With GGA-PBEsol, we obtain for SrAuGe [P-6m2, No. 187] a volume of 24.2 Å³/atom.

With GGA-PBEsol, we obtain for MgPt₅P [P4/mmm, No. 123] a volume of 15.0 Å³/atom.

With GGA-PBEsol, we obtain for AgCuAlIn₃ [I2₁2₁2₁, No. 24] a volume of 20.7 Å³/atom.

With HSE06, we obtain for delta-TaNO a calculated smallest direct gap of 3.021 eV. Experiment gives TaNO (C2/m) a smallest direct gap of 2.59 eV (powder, optical).

Calculations on Ca₄Bi₂O [I4/mmm, No. 139] with vdW-DF-cx (remark: without LO-TO splitting) yield a highest zone-center phonon of 332 cm-1.

With r2SCAN0, we obtain for Cd₃Hg₂Zn₃S₈ [P3m1, No. 156] (biaxial ε∥ = -2%, (0001) plane) a calculated smallest direct gap of 2.466 eV.

With HSE12s+SOC, we obtain for double perovskite NaLa₂TaO₆ a calculated smallest direct gap of 6.183 eV.

With HISS, we obtain for LaIrH₆ [R-3m, No. 166] (+2.4% (11-20) biaxial strain, out-of-plane dimension fixed) a calculated smallest direct gap of 4.682 eV.

With PBEsol+D3(BJ), we obtain for CdI2-type SiS2 [P-3m1] a calculated smallest direct gap of 1.970 eV.

With r2SCAN-L, we obtain for ZrSi2C3 [Imm2] a formation energy of -0.13 eV/atom.

With LDA, we obtain for Bi₂Se₂Te [C2/m, No. 12] a calculated band gap of 0.60 eV. In experiments on Bi2Se2Te (alloy, R-3m), the band gap is 0.25 eV (ARPES at 10-80 K).

With LDA, we obtain for BaSrOsH6 [F-43m] a static dielectric constant of 11.2.

Calculations on LiIr [P-6m2] with r²SCAN (remark: doubtful) yield a resistivity from phonons at 300 K (along c) of 1862 μΩ cm and an electrons' mean free path at 300 K of 8.487 nm.

Calculations on GaAl₃AsBi₃ [P3m1, No. 156] with GGA-PBEsol yield a lowest optical phonon at the zone centre (negative if imaginary) of 26.79 cm⁻¹.

With HSE06+D3(BJ), we obtain for tantalum tetrafluoride (TaF₄) [I4/mmm, No. 139] (biaxial ε∥ = -2%, (001) plane) (remark: without LO-TO splitting) a highest zone-center phonon of 664 cm-1.

With GGA-PBEsol, we obtain for CaMg5As4 [P-3m1] an elastic Debye temperature of 351.8 K.

With HSE06, we obtain for Sr₂PN [Cm, No. 8] a volume of 26.8 Å³/atom.

Calculations on tantalum hemicarbide (Ta₂C) [P-31m, No. 162] with r²SCAN yield a volume of 13.8 Å³/atom. Experimentally, Ta2C (P-3m1) has a volume of 13.77 Å³/atom (293 K, diffraction).

With LDA, we obtain for VMoSb₄ [Cm, No. 8] a calculated band gap of 0.00 eV.

Calculations on HfZr2NbN4 [Pmm2] with LDA yield a volume of 11.1 Å³/atom.

Calculations on CaMgIn [P4/nmm, No. 129] (at 2 GPa) with GGA-PBEsol yield a lowest optical phonon at the zone centre (negative if imaginary) of 73.68 cm⁻¹.

With GGA-PBEsol, we obtain for Mg₂Zn₃S₃Te₂ [R3m, No. 160] ([1-100] axis strained by +2%, remaining dimensions unchanged) (remark: without LO-TO splitting) a highest zone-center phonon of 351 cm-1.

Calculations on trigonal silver dicyanamide (AgC₂N₃) (+6.75% shear deformation between [0001] and [11-20]) with GGA-PBEsol yield a calculated band gap of 2.85 eV.

Calculations on K5AuSb2 [R-3m] with HSE06 yield a calculated band gap of 1.41 eV.

Calculations on KLiSnS₂ [C2/m, No. 12] (at 1 GPa) with HSE06 yield a lattice constant a of 15.18 Å, a lattice constant b of 3.947 Å, a lattice constant c of 8.717 Å, a density of 2.967 g/cm³, a mean distance to the nearest neighbour of 2.544 Å and a shortest distance from K to its first shell of neighbours of 3.122 Å.

Calculations on CsCl-type barium telluride (at 3 GPa) with PET-MAD-S 1.6 (machine-learned potential) yield a mean lattice thermal conductivity at 300 K of 3.128 W/(m K) and a mean lattice thermal conductivity at 300 K with a single isotope of each element of 3.161 W/(m K).

With optPBE-vdW, we obtain for MgB₂SeS₃ [Cm, No. 8] a lowest optical phonon at the zone centre (negative if imaginary) of 79.97 cm⁻¹.

With HISS, we obtain for Co₂AlSi [Fm-3m, No. 225] (biaxial ε∥ = -0.8%, (110) plane) a calculated band gap of 0.00 eV.

With HSE06, we obtain for In₂Al₂NAs₃ [P-4m2, No. 115] a lowest optical phonon at the zone centre (negative if imaginary) of 62.80 cm⁻¹.

With GGA-PBEsol, we obtain for Ba2SeS2 [Cmc21] a formation energy of -1.66 eV/atom.

With GGA-PBEsol, we obtain for Sc₂TiB₆ [P6/mmm, No. 191] a resistivity at 300 K of 9.5 μΩ cm.

With MACE-MPA-0 (machine-learned potential), we obtain for NaCu3O2 [P2] (remark: without LO-TO splitting) a highest zone-center phonon of 642 cm-1.